Task: estimate the GGA-PBEsol result for BaYLiSe3 (P21/m).
Answer: D_calc 4.863 g cm⁻³, average nearest-neighbor distance ⟨dNN⟩ 2.742 angstrom, length of lattice vector a 8.689 angstrom, b 4.187 angstrom, c 9.137 angstrom and lattice angle β of the conventional cell 105.0 degrees

Task: estimate the r²SCAN result for Co replacing Pt (CoPt) in HfPtNi4 (F-43m, #216) (1 in 4) (remark: doubtful: the cells may be in different spin or electronic states, so their differences needn't come from the stated change).
Answer: N(E) within ~0.4 eV of EF 0.822 states/eV per atom

Task: estimate the r²SCAN result for IrIn3 (Cmcm).
Answer: ΔHf -0.24 eV per atom

Task: estimate the SevenNet-l3i5 (machine-learned potential) result for Hf3Co2PtGe3 (Amm2, #38) (remark: doubtful: the cell and its end members may not have kept one structure).
Answer: ΔH_mix relative to HfPtGe (P-62m) and HfCoGe (P-62m) -13.42 meV/atom

Task: estimate the HISS result for the (10-10) facet of PtNi3 (R-3m, #166) (6.8 Å film).
Answer: computed energy gap 0.00 eV

Task: estimate the HSE result for a neutral Se vacancy (VSe) (next to 3 Ca, 2 Mn and 1 Sn) in Ca2MnSnSe4 (P2/m, #10) (32-atom cell, from the pure elements).
Answer: ΔEf 3.83 eV

Task: estimate the GGA-PBEsol result for Mg2IrAl3 (R-3m, #166).
Answer: N(E) within ~0.4 eV of EF 0.356 states/eV per atom

Task: estimate the HSE result for Sr3TaN3 (Cmcm, #63).
Answer: length of lattice vector a 9.114 angstrom, b 11.16 angstrom, c 5.531 angstrom, D_calc 5.736 g cm⁻³, average nearest-neighbor distance ⟨dNN⟩ 2.238 angstrom and mean interatomic distance between strontium and its 4 nearest neighbouring atoms 2.717 angstrom

Q: What does r2SCAN+D3(BJ)-ATM give for a neutral N vacancy (VN) (site 2 of 5) in ZrTi3NbN5 (R3m, #160) (40-atom cell)?
A: The N(E) within ~0.4 eV of EF is 0.401 states/eV per atom.

Task: estimate the GGA-PBEsol result for the (010) facet of Mg2Cd2STe3 (Cm, #8) (11.1 Å film).
Answer: EA 3.79 eV

Task: estimate the HSE result for the (100) surface of TiSi (Cmmm) (16.2 Å film).
Answer: computed energy gap 0.00 eV
Measurements on bulk TiSi (Pnma) find a band gap of 0 eV (metallic, no gap).

Task: estimate the GGA-PBEsol result for a neutral Al vacancy (VAl) (site 7 of 8) in TiW2MoAl12 (Pmm2, #25) (32-atom cell, from the pure elements).
Answer: ΔEf 1.27 eV

Q: What does r²SCAN give for Zn4AuP7 (P1, #1) (far pair) (remark: doubtful: the reference from which the result counts may be unsound)?
A: The pair interaction energy (negative = attractive) is -0.087 eV.

Q: What does r²SCAN give for the (001) facet of Ca3Ga4Si2 (C2/m, #12) (16.5 Å film)?
A: The surface energy per unit area is 0.80 J/m².

Q: What does r2SCAN-L give for a neutral Ta-on-Nb antisite (site 3 of 3) in Hf4TaNb3N8 (Pm) (32-atom cell, from the pure elements) (remark: doubtful: it includes the strain energy of another functional's geometry)?
A: The ΔEf is 0.19 eV.

Q: What does r²SCAN give for Cs replacing Rb (CsRb) (site 3 of 3) in Rb3KZn2Ge2 (Pm, #6) (1 in 12)?
A: The substitution energy E_sub is -0.01 eV.

Task: estimate the SevenNet-0 (machine-learned potential) result for neutral interstitial He (He_i) in LiBa3Nb2O9 (P-3m1, #164) (30-atom cell, from the pure elements) (remark: doubtful: the cells may differ in a second way, such as a distortion that only some of them made, so their differences needn't come from the stated change).
Answer: ΔEf 0.11 eV

Task: estimate the r2SCAN+D3(BJ) result for the (11-20) surface of CsRbAuCl (R3m) (12.0 Å film).
Answer: computed energy gap 3.12 eV

Q: What does HSE06+D3(BJ) give for As replacing S (AsS) (site 1 of 2) in Zr4S2Se5Te (P3m1, #156) (1 in 6)?
A: The N(E) within ~0.4 eV of EF is 0.142 states/eV per atom.

Q: What does PET-MAD-S 1.6 (machine-learned potential) give for Sc4SbS2 (Cmcm)?
A: The average volume per atom is 20.4 Å3/atom.

Q: What does r²SCAN give for Ag2GeS3 (Cm, #8)?
A: The average volume per atom is 22.2 Å3/atom.
In experiments on Ag2GeS3 (Cmc21), the volume is 22.06 Å³/atom (diffraction).

Q: What does GGA-PBEsol give for the (10-10) surface of La2Ir (P-3m1) (7.3 Å film)?
A: The surface energy per unit area is 0.98 J/m².

Q: What does GGA-PBEsol give for Cu replacing In (CuIn) in corundum-type In2S3 (1 in 12)?
A: The substitution energy E_sub is 2.44 eV.

Task: estimate the GGA-PBEsol result for a slab cut parallel to the (010) plane of RuIrCo3 (about 7 Å thick (on the ordered crystal's own axes), with Ni for the outermost Co).
Answer: total magnetic moment per atom 0.34 Bohr magnetons per atom

Q: What does r²SCAN give for Ti3AlIr4Co16 (P-43m, #215) (remark: doubtful)?
A: The D_calc is 10.77 g cm⁻³, the average nearest-neighbor distance ⟨dNN⟩ is 2.458 angstrom, the length of lattice vector a is 6.621 angstrom, the mean interatomic distance between titanium and its 16 nearest neighbouring atoms is 2.776 angstrom and the mean interatomic distance between aluminum and its 16 nearest neighbouring atoms is 2.769 angstrom.

Task: estimate the EV93 result for the (010) surface of Si2GeSn (Fmm2) (9.7 Å film, hydrogen-capped).
Answer: E_vac − E_VBM 4.23 eV

Q: What does GGA-PBEsol give for Ba3Fe2PbO9 (P-3m1, #164)?
A: The N(E) within ~0.4 eV of EF is 0.279 states/eV per atom, the spin polarization near the Fermi level is -26.27 % and the maximum local spin moment is 2.902 μB.

Task: estimate the HSE result for the (110) facet of Fe2CoPt2Ni (P4mm, #99) (5.6 Å film).
Answer: total magnetic moment per atom 1.71 Bohr magnetons per atom

Q: What does LDA give for a neutral Ge vacancy (site 3 of 9) in Sn7Ge9 (P3m1) (48-atom cell) (remark: doubtful)?
A: The total magnetic moment per cell is 0.000 μB.

Task: estimate the GGA-PBEsol result for WFeIr2 (I4/mmm).
Answer: total magnetic moment per atom 0.54 Bohr magnetons per atom

Q: What does HSEsol give for vanadium replacing Ti in NiAs-type TiS (1 in 18)?
A: The N(E) within ~0.4 eV of EF is 0.372 states/eV per atom.

Q: What does r2SCAN+D3(BJ) give for the (100) facet of LiCdPSe4 (I-4, #82) (6.2 Å film)?
A: The E_vac − E_VBM is 6.23 eV.